1. trirutile MgTa₂O₆, (001)-plane biaxial strain: -4.5%, cell clamped out of plane: HSE06 calculated minimum direct band gap 4.917 eV, hole effective mass (harmonic mean over directions) 1.613 m_0, E_strain 69.93 meV/atom, mean in-plane stress σ_∥ (positive = tensile) -24.28 GPa; vs measured: unstrained MgTa2O6 (P42/mnm): band gap 4.28 eV (absorption edge in optical transmission)
2. monoclinic Ti₂HfS₄Se₂ (space group Cm), under 8 GPa: LDA electronic density of states near the Fermi level (within about 0.2 eV) 0.226 states/eV per atom
3. Cu2ZnGeS4 (space group Ama2): HSE06 calculated electronic band gap 1.68 eV; vs measured: Cu2ZnGeS4 (phase not stated): band gap 2.04 eV
4. hexagonal Hf₅Si₃ (space group P6₃/mcm): PBEsol electronic density of states near the Fermi level (within about 0.4 eV) 0.485 states/eV per atom